Simulation summary

GeHfO4 (space group P21/m, No. 11) by SevenNet-0 (machine-learned potential) (remark: without LO-TO splitting) -> top zone-centre optical mode 993 cm-1
Sr3VO4F (space group I4/mcm, No. 140) by PBE+U -> total magnetic moment per atom 0.2 μB/atom
ordered GaP0.75As0.25 (space group Amm2, No. 38), uniaxially strained by +2.25% along [100] by r2SCAN -> wavenumber of the lowest-lying optical phonon at the Brillouin zone centre (negative if imaginary) 73.99 cm-1, ε∞ (isotropic average) 9.941, n∞ (orientational average) 3.153
PbRu2SnO6 (space group P4/mmm, No. 123) by r2SCAN (remark: doubtful) -> DOS at EF 0.279 states/eV per atom, maximum local spin moment 1.083 μ_B
ZnSnPAs (space group P3m1) by PBEsol -> elastic stiffness constant C44 21.49 GPa
CdAlGaS4 (space group P2, No. 3), uniaxially strained by +1% along [100] by GLLB-SC -> calculated minimum vertical band gap 4.081 eV
ScInN2 (space group C2) by LAK (remark: doubtful: it includes the strain energy of another functional's geometry) -> enthalpy of formation -1.0 eV per atom
Hf2TiVO8 (space group Cm) by CHGNet 0.3.0+D3(BJ) (machine-learned potential) (remark: without LO-TO splitting) -> top zone-centre optical mode 804 cm-1
Li2MgZrO4 (space group I-4m2, No. 119), uniaxially strained by -0.8% along [001] by PET-MAD-S 1.6 (machine-learned potential) -> average volume per atom 10 Å³ per atom
ZnGeTi2O6 (space group R3, No. 146) by PBEsol (remark: doubtful: it includes the strain energy of another functional's geometry) -> enthalpy of formation -2.3 eV per atom
ordered W0.75Mo0.25Te2 (space group P-6m2, No. 187), uniaxially strained by -1.2% along [11-20] by HSE06@PBE -> calculated Eg 1.1 eV
Ag2CuSn (space group P3m1) by PET-OMat-S (machine-learned potential) -> average volume per atom 19 Å³ per atom
Hf3SnO8 (space group Amm2, No. 38), constrained to the Hf3TiO8 lattice by PBEsol+U -> calculated minimum vertical band gap 3.187 eV
PdNi3 (space group P4/mmm, No. 123), uniaxially strained by -1.2% along [110] by PBE -> total magnetic moment per atom 0.6 μB/atom; vs expt.: unstrained Ni0.75Pd0.25 (alloy, Fm-3m): saturation moment per atom 0.59 μB
Ag2Nb8O21 (space group C2/m) by r2SCAN -> hole conductivity effective mass (directional harmonic mean) 2.518 m_0
TiNbAlC (space group P-3m1), P-3m1 order with 0% unlike pairs by r2SCAN -> calculated Eg 0.0 eV
NbMoCo6 (space group P-6m2, No. 187), under uniaxial strain of -3.6% in the [11-20] direction, other dimensions fixed by PET-OMat-S (machine-learned potential) -> E(ε) − E(0) 20.57 meV/atom, uniaxial stress σ (positive in tension) -16.46 GPa
ordered Ba0.5Sr0.5TiO3 (space group P4/mmm, No. 123), ε_biax = +1.2% in the (100) plane by rigid-ion Morse (force field) -> average volume per atom 13 Å³ per atom
Sr2ZrRuO6 (space group P4/mmm, No. 123) by SevenNet-0 (machine-learned potential) -> wavenumber of the lowest-lying optical phonon at the Brillouin zone centre (negative if imaginary) -78.64 cm-1
TaPtS4 (space group P2/m, No. 10) by PBE (remark: doubtful: it includes the strain energy of another functional's geometry) -> enthalpy of formation -0.6 eV per atom
ordered SnS1.5Se0.5 (space group Ima2, No. 46) by HSE06@PBE -> calculated Eg 1.4 eV
Al6Te3SeS2, 2D sheet by PBEsol (remark: doubtful) -> CBM depth below vacuum 3.9 eV
SrBiO2I (space group Cmcm, No. 63), ε_biax = +1% in the (010) plane by r²SCAN+D4 (remark: without LO-TO splitting) -> top zone-centre optical mode 531 cm-1
CdMnO2 (space group R-3m), +2.4% biaxial strain in the (0001) plane by r2SCAN -> maximum local spin moment 4.522 μ_B
ZnSn3O4 (space group P4mm, No. 99) by HSE06 -> calculated Eg 1.7 eV
SrGa2 (space group P6/mmm, No. 191), uniaxially strained by -3% along [1-100] by optB88-vdW -> density of electronic states g(E) within roughly 0.2 eV on either side of the Fermi level 0.436 states/eV per atom, avg. Fermi velocity vF 5.640 10⁵ m/s, uniaxial stress σ (positive in tension) -3.472 GPa
ordered MoS1.5Se0.5 (space group Pm, No. 6) by PBE+D3(BJ) -> ⟨d⟩ from the Mo site to its 6 NNs 2.432 Å
Ti4In2SiO (space group P-3m1, No. 164) by PBE (remark: doubtful: it includes the strain energy of another functional's geometry) -> enthalpy of formation -0.7 eV per atom
MgY2VO6 (space group P21/c) by PBE+U -> lattice parameter a 5.291 Å, b 5.622 Å, c 9.319 Å, β (conventional cell) 124.1 °
ordered GaAs0.75P0.25 (space group Pmm2, No. 25) by r2SCAN -> density ρ 5.026 g/cm^3, mean distance to the closest neighbouring atom 2.409 Å, lattice parameter a 3.966 Å, b 7.936 Å, c 5.612 Å, ⟨d⟩ from the P site to its 4 NNs 2.380 Å
PbS (space group Cmcm, No. 63) by rev-vdW-DF2 -> density ρ 7.646 g/cm^3, mean distance to the closest neighbouring atom 2.712 Å, lattice parameter a 4.136 Å, b 11.72 Å, c 4.289 Å, ⟨d⟩ from the Pb site to its 5 NNs 2.929 Å; vs expt.: PbS (cubic, Fm-3m): density 7.5973 g/cm³
Er3Ni2ZnB (space group Fd-3m, No. 227) by PBE -> average volume per atom 18 Å³ per atom